YbFe2O4 in R-3m by r2SCAN0 -> Yb spin magnetic moment ms 0.99 Bohr magnetons, Fe spin magnetic moment ms 3.75 Bohr magnetons, O spin magnetic moment ms 0.31 Bohr magnetons
YbAgGe in P-62m by AM05 -> Yb spin magnetic moment ms 0.00 Bohr magnetons; vs lab value: ordered moment = 1.62 μB (for Yb, neutron diffraction)